Calculated properties

crystal, symmetry, method, fundamental gap from vertex-corrected quasiparticle self-consistent GW [eV], lowest direct QP bandgap (QSGW incl. vertex correction) [eV], lab value
half-Heusler lithium zinc arsenide, F-43m, QSGW with the vertex, 1.90, 1.90, "band gap 1.51 eV (300 K, optical absorption edge)"
tetragonal BaLiSF, P4/nmm, QSGW with the vertex, 5.92, 5.92, -